DFT results

O₆Pb₂SbV (space group Pmm2) (uniaxially strained by +0.5% along [010]) was studied in SevenNet-0 (machine-learned potential), where its volume equals 14 Å³ per atom.

Bi₅In₆Sb (space group Pmm2) (under biaxial strain of +1% in the (001) plane) was studied in PBE, where its volume equals 31 Å³ per atom.

InO₆Sr₂Ta (space group C2/m) (under biaxial strain of +2% in the (100) plane) was studied in PBE, where its volume equals 14 Å³ per atom. Experiment gives unstrained InO6Sr2Ta (C2/m) a volume of 13.61 Å³/atom (diffraction).

Within PBE, Ag₂CuO₂ (space group R-3m) is found to have a volume of 12 Å³ per atom.

Within PBE, O₈VW₃ (space group Cmmm) (remark: doubtful) is found to have a volume of 11 Å³ per atom.

Within PBE, hexagonal lanthanum oxysulfide is found to have a volume of 20 Å³ per atom. As measured, it has a volume of 19.70 Å³/atom (diffraction).

Ta₂Zr (space group I4/mmm) was studied in PBEsol, where its volume equals 19 Å³ per atom.

rock-salt strontium sulphide (space group Fm-3m) was studied in PBE, where its volume equals 28 Å³ per atom. Experiment gives it a volume of 27.26 Å³/atom (diffraction).

In2TeS (space group Ima2) (at 3 GPa) was studied in PBE, where its volume equals 27 Å³ per atom.

CoCuNiPt (space group Pmmm) was studied in PBEsol, where its volume equals 12 Å³ per atom.

GeSi4C5 (space group I-4) (-2% uniaxial strain along [110]) was studied in PBEsol, where its volume equals 11 Å³ per atom.

Within PBEsol, MgO₆Zn₅ (space group P3m1) is found to have a volume of 12 Å³ per atom.

Within GFN1-xTB (tight binding), GeSn (space group Imm2) (uniaxially strained by +1.2% along [010]) is found to have a volume of 28 Å³ per atom.

K2FCl (space group P4/mmm) was studied in PBE+D3(BJ), where its volume equals 26 Å³ per atom.

Within vdW-DF2, AgLi₃ (space group Fm-3m) is found to have a volume of 17 Å³ per atom.

LiMgPtSn (space group F-43m) was studied in r2SCAN, where its volume equals 17 Å³ per atom. In experiments on it, the volume is 16.36 Å³/atom (diffraction).